Computed values

We ran r2SCAN with spin-orbit coupling, self-consistent on WCo (P4/mmm) and found that its MCA constant K from self-consistent r2SCAN calculations is 0.55 MJ/m³ and its magnetocrystalline anisotropy energy per magnetic site in r2SCAN with self-consistent spin-orbit coupling is 0.091 meV. We ran r2SCAN+rVV10 on GaPd2Ca2 (C2/c) and found that its density is 5.73 g cm⁻³, its energy relative to competing phases is -33 meV atom⁻¹, its E_coh is 4.05 eV per atom and its density of states at the Fermi level is 0.23 per eV per atom. When beta-MoMgO4 is calculated with r2SCAN+rVV10, the net spin moment is 0.00 μB per atom. We ran r2SCAN on VNa2KO4 (Ama2) and found that its density is 2.73 g cm⁻³, its energy relative to competing phases is 49 meV atom⁻¹ and its E_coh is 4.69 eV per atom. We ran r2SCAN on LuCmO3 (Pnma) and found that its density is 11.09 g cm⁻³, its energy relative to competing phases is 23 meV atom⁻¹ and its E_coh is 6.99 eV per atom. We ran r2SCAN on BaCu2O2 (Cmcm) and found that its cell volume per atom is 16.7 Å³/atom. In experiments on BaCu2O2 (I41/amd), the volume is 16.48 Å³/atom (diffraction). When SrS·2H2O (P4mm) is calculated with r2SCAN+rVV10, the ΔE_f is -1.41 eV per atom. We ran r2SCAN+rVV10 on Cs5Cd3Tl10 (Amm2) and found that its net spin moment is 0.00 μB per atom.